Simulation summary

Compound; Space group; Method; Volume per atom [Å³ per atom]; measured
Lu7BiO12; #15; r²SCAN; 14.3; -
BaSi2O5; Pnma; HSE; 15.3; volume = 15.05 Å³/atom (diffraction)
Cs2GaTaSe4S; #5; r2SCANh; 32.9; -
CsCuU2V2O12; Pc; r²SCAN; 17.1; -